{"formula": "IrNb", "sg": "P2/m, No. 10", "xc": "DFT-PBEsol", "energy of formation [eV per atom]": -0.5}
{"formula": "Al₄YZn₃", "sg": "P4/mmm, No. 123", "xc": "PET-MAD-S 1.6 (machine-learned potential)", "lowest optical phonon at the zone centre (negative if imaginary) [cm⁻¹]": 69.77}
{"formula": "AlGaSe₃", "sg": "Cc, No. 9", "xc": "DFT (r2SCAN)", "volume [Å³ per atom]": 25}
{"formula": "CHfNV", "sg": "I4̄m2, No. 119", "xc": "MACE-MPA-0 (machine-learned potential)", "volume [Å³ per atom]": 11}
{"formula": "AcKSe₂", "sg": "R3̄m, No. 166", "case": "-3% biaxial strain parallel to (0001), zero out-of-plane strain", "xc": "TASK", "calculated band gap [eV]": 3.8}
{"formula": "MnP-type PW", "sg": "Pnma, No. 62", "case": "+4.5% isotropic strain within the (001) plane", "xc": "PET-OMAD-S (machine-learned potential)", "volume [Å³ per atom]": 15, "experimental value": "unstrained PW (Pnma): volume = 14.39 Å³/atom (diffraction)"}
{"formula": "MnTa₂", "sg": "P2₁/m, No. 11", "xc": "DFT-PBEsol", "lowest optical phonon at the zone centre (negative if imaginary) [cm⁻¹]": 75.74}
{"formula": "LaPdRhY", "sg": "Amm2, No. 38", "case": "constrained to the LaYRhNi lattice", "xc": "DFT (r2SCAN)", "density of states within about 0.2 eV of the Fermi level [states/eV per atom]": 0.550, "mean Fermi velocity [10⁵ m/s]": 4.963, "Drude plasma energy (mean over directions) [eV]": 4.385, "resistivity times mean free path, ρλ (mean over directions) [10⁻¹⁶ Ω m²]": 14.40}
{"formula": "1T-PtTe₂", "case": "under +2.25% shear between [11̄00] and [112̄0]", "xc": "hybrid DFT (HSE06)", "lowest optical phonon at the zone centre (negative if imaginary) [cm⁻¹]": 112.5}
{"formula": "As₄Ba₃In₂", "sg": "C2/m, No. 12", "xc": "PET-MAD-S 1.6 (machine-learned potential)", "bulk modulus [GPa]": 35}
{"formula": "Ga₃In₃La₂Sc₄", "sg": "I4/mmm, No. 139", "xc": "vdW-DF-cx", "remark": "doubtful: it includes the strain energy of another functional's geometry", "energy of mixing from LaSc2In3 and LaSc2Ga3 in the P4/mmm structure [meV/atom]": 28.58}
{"formula": "CdGa₂Se₂Te₂", "sg": "C2, No. 5", "xc": "r2SCAN+D3(BJ)", "volume [Å³ per atom]": 29}
{"formula": "Al₂Rh₂Sn", "sg": "P3̄m1, No. 164", "case": "constrained to the Rh₂In₂Sn lattice", "xc": "optB86b-vdW", "calculated band gap [eV]": 0.0}
{"formula": "InN₄ScY₂", "sg": "Cmmm, No. 65", "xc": "DFT-PBEsol", "transverse speed of sound in a polycrystal [km/s]": 4.330, "elastic Debye temperature [K]": 604.8}
{"formula": "Cl₂O₂W", "sg": "Pmc2₁, No. 26", "xc": "r2SCAN+rVV10", "volume [Å³ per atom]": 24}
{"formula": "Al₃Ga₂P₃Sb₂", "sg": "Imm2, No. 44", "xc": "PET-OMAD-S (machine-learned potential)", "elastic Debye temperature [K]": 351.6}
{"formula": "Pt₄SiSn₃Ti₄", "sg": "Amm2, No. 38", "xc": "rev-vdW-DF2", "remark": "doubtful", "mean electron mass [electron masses]": 0.62}
{"formula": "GaLa₂Ni", "sg": "R3m, No. 160", "xc": "MACE-MPA-0 (machine-learned potential)", "remark": "doubtful: it relaxed to a cell whose proportions differ from the given one's by over 8%", "elastic constant C44 [GPa]": 19.42, "Poisson's ratio (Hill average)": 0.306, "longitudinal speed of sound in a polycrystal [km/s]": 3.183, "transverse speed of sound in a polycrystal [km/s]": 1.683, "elastic Debye temperature [K]": 195.4}
{"formula": "Al₂InN₃", "sg": "I4̄m2, No. 119", "case": "+1% biaxial strain parallel to (001), zero out-of-plane strain", "xc": "vdW-DF-cx", "calculated smallest direct gap [eV]": 1.797}
{"formula": "Ta4SbC2As", "sg": "P-6m2", "xc": "DFT (r2SCAN)", "energy of formation [eV per atom]": -0.5}
{"formula": "V3Nb5", "sg": "P4/mmm", "xc": "DFT-PBEsol", "volume [Å³ per atom]": 16}
{"formula": "AsAu₃Te₄", "sg": "I4̄2m, No. 121", "xc": "PET-OMat-S (machine-learned potential)", "energy of formation [eV per atom]": 0.0}
{"formula": "S₂Se₄Sn₃", "sg": "P3̄m1, No. 164", "case": "+4.5% biaxial strain parallel to (0001), zero out-of-plane strain", "xc": "PET-OMAD-S+D3(BJ) (machine-learned potential)", "remark": "doubtful: it relaxed to a cell whose proportions differ from the given one's by over 8%", "lowest optical phonon at the zone centre (negative if imaginary) [cm⁻¹]": 27.29}
{"formula": "Br₅CdClRbY", "sg": "P1, No. 1", "case": "under uniaxial strain of +2% in the [001] direction", "xc": "MACE-MPA-0 (machine-learned potential)", "energy relative to the unstrained cell [meV/atom]": 0.426, "uniaxial stress, positive in tension [GPa]": 0.177}